Task: estimate the r2SCAN result for Cs<sub>4</sub>VSe<sub>4</sub> (P4<sub>2</sub>/nmc, No. 137) (remark: the magnetic order is undecided).
Answer: magnetic moment per atom 0.11 Bohr magnetons per atom

Task: estimate the r2SCAN result for Y<sub>5</sub>Ge<sub>3</sub> (P6<sub>3</sub>/mcm, No. 193).
Answer: formation energy per atom -0.93 eV atom⁻¹
As measured, it has a formation enthalpy of -718.4 kJ/mol (298.15 K).

Task: estimate the DD-r2SCANH with spin-orbit coupling result for K<sub>4</sub>OBr<sub>2</sub> (I4/mmm, No. 139).
Answer: offset of the lowest direct gap above the band gap computed with DD-r²SCANH 0.00 eV

Q: What does HSE06 give for YTiOsO6 (P312)?
A: The ion-clamped dielectric constant is 4.94, the lowest optical phonon frequency ω<sub>opt</sub>(Γ) is 102 1/cm, the maximum zone-center phonon frequency with LO-TO splitting is 747 1/cm, the static birefringence is 1.56 and the lowest polar transverse optical phonon frequency ω<sub>TO</sub> is 102 1/cm.

Q: What does r2SCAN+U give for MgTiIrO<sub>6</sub> (P4<sub>2</sub>nm, No. 102)?
A: The shear modulus G is 80 GPa and the elastic modulus is 210 GPa.

Q: What does r2SCAN+rVV10 give for Ge<sub>5</sub>P<sub>12</sub>Te<sub>5</sub> (Pm, No. 6)?
A: The magnetic moment per atom is 0.00 Bohr magnetons per atom.

Task: estimate the r2SCAN result for a (3 1 0) slab of Pd<sub>7</sub>Te<sub>3</sub> (C2/m, No. 12) (remark: perhaps lowered by a distortion).
Answer: surface energy γ 0.49 J/m²

Q: What does r2SCAN+U, with independent particles give for Nb<sub>2</sub>MoO<sub>3</sub> (P4/mmm, No. 123)?
A: The extinction coefficient k of the film at 365 nm is 1.97 and the film n at 365 nm is 2.23.

Q: What does r2SCAN give for W3IrB3 (Cmcm)?
A: The volume per atom is 11.1 Å^3/atom.

Task: estimate the r2SCAN+rVV10 result for Zn5(NO3)2(OH)8·2H2O (C2/m).
Answer: formation energy per atom -1.12 eV atom⁻¹

Q: What does r2SCAN give for CuBSeS (I2<sub>1</sub>2<sub>1</sub>2<sub>1</sub>, No. 24) (temperature: 300)?
A: The c-axis lattice thermal conductivity at room temperature from the Boltzmann transport equation with r2SCAN is 7.83 W m⁻¹ K⁻¹.

Q: What does r2SCAN+U give for K<sub>3</sub>Ga<sub>2</sub>V<sub>3</sub>O<sub>12</sub> (C2/c, No. 15)?
A: The volume per atom is 13.4 Å^3/atom.

Q: What does r2SCAN+rVV10 give for WSbOF<sub>9</sub> (P4/n, No. 85)?
A: The bulk modulus B<sub>0</sub> is 28 GPa.

Q: What does ensemble Monte Carlo (on r2SCAN's valleys corrected by HSE06, with an input set by hand) give for AgGa<sub>2</sub>AsS<sub>2</sub> (P-4m2, No. 115) (bands: hse06, direction: fastest, kelvin: 300, field: 100, length: 50, height: 0.77) (remark: with an input chosen by hand)?
A: The electron ⟨v⟩ over the first 50 nm travelled at F = 100 kV/cm is 3.52 10⁷ cm/s and the electron mobility parallel to the electric field (Monte Carlo) is 1500 cm²/(V s).

Task: estimate the r2SCAN result for Sc<sub>2</sub>NbRu<sub>3</sub> (Cmmm, No. 65).
Answer: volume per atom 16.1 Å^3/atom

Q: What does HSE06 give for InAsTe (Pnma)?
A: The computed smallest valence-to-conduction band separation at the same k-point is 0.72 eV.

Task: estimate the HSE06 result for KSbSe<sub>2</sub> (Cc, No. 9).
Answer: computed electronic band gap 2.09 eV

Q: What does r2SCAN+U+rVV10 give for Cs2MnZrNb2O6F6 (C2/m)?
A: The largest atomic magnetic moment is 4.23 μ_B, the J<sub>s</sub> is 0.00 T and the lowest energy among non-FM spin configurations, referenced to FM is -0.7 meV per magnetic atom.

Task: estimate the HSE06 result for Li<sub>5</sub>Ni<sub>4</sub>GaTi<sub>2</sub>O<sub>12</sub> (C2, No. 5).
Answer: computed smallest valence-to-conduction band separation at the same k-point 4.24 eV

Q: What does r2SCAN+rVV10 give for CaPb<sub>4</sub>Se<sub>5</sub> (P4/nmm, No. 129)?
A: The lattice contribution to the thermal conductivity at room temperature, maximized over direction (Boltzmann equation, r2SCAN functional) is 1.71 W m⁻¹ K⁻¹.

Task: estimate the r2SCAN+rVV10 result for Cu<sub>3</sub>VSeS<sub>3</sub> (Cmc2<sub>1</sub>, No. 36).
Answer: magnetic moment per atom 0.00 Bohr magnetons per atom

Q: What does r2SCAN give for MnFeGe (I4mm, No. 107)?
A: The volume per atom is 13.1 Å^3/atom.

Q: What does HSE06 give for NaAg5Si3O9 (P212121)?
A: The computed smallest valence-to-conduction band separation at the same k-point is 2.61 eV.

Q: What does phonons alone in PBEsol, at 300 K give for ScZr<sub>3</sub>C<sub>4</sub> (Pm-3m, No. 221)?
A: The electron mean free path λ (300 K) is 19.8 nm.